LiMg7 [P-6m2], biaxial ε∥ = -1.5%, (0001) plane by PBE+D4 → theoretical band gap 0.0 eV
double perovskite Ba2FeMoO6 [Fm-3m], at 1.5 GPa by MACE-MPA-0 (machine-learned potential) → volume per atom 14 Å^3/atom [lab value: Ba2FeMoO6 (Fm-3m) at ambient pressure: volume = 13.13 Å³/atom (diffraction)]
MoTe4W, free-standing 2D crystal by DFT-PBEsol → unit-cell parameter a 3.421 Å, lattice constant b 6.265 Å, average nearest-neighbor distance 2.726 Å, out-of-plane distance between the outermost atoms 4.142 Å
alpha-CaF2, biaxial ε∥ = +1.2%, (001) plane by DFT-PBEsol → total (electronic + ionic) dielectric constant 8 [lab value: unstrained CaF2 (Fm-3m): static permittivity = 6.47]
Mn2AsPS6, sheet, +3% biaxial strain in its plane by DFT-r2SCAN (remark: doubtful) → elastic strain energy 15.32 meV/atom
O8SiSn2W [R3m] by LAK (remark: doubtful: it includes the strain energy of another functional's geometry) → ΔEf -2.0 eV/atom
LaYO3 [P3m1], -2.4% biaxial strain in the (11-20) plane by GW (G0W0 from PBE) → theoretical minimum vertical band gap 5.790 eV
Ga2NP [P3m1] by DFT-PBEsol → ΔEf -0.2 eV/atom
PtS4Sn [P3m1], -0.8% [11-20] uniaxial strain by PET-OMat-S+D3(BJ) (machine-learned potential) → elastic strain energy 0.576 meV/atom, stress along the uniaxial loading direction (positive for tension) -1.137 GPa
layered CoLiO2 by DFT-PBEsol → conduction-band effective mass 1.53 mₑ
MoTe2, sheet, +4% biaxial strain in its plane by DFT-HSE06 → conduction band minimum below the vacuum level 4.0 eV
4H-CSi, biaxial ε∥ = +0.5%, (0001) plane by Tersoff (force field) → elastic strain energy 0.948 meV/atom, average in-plane stress (tensile positive) 2.910 GPa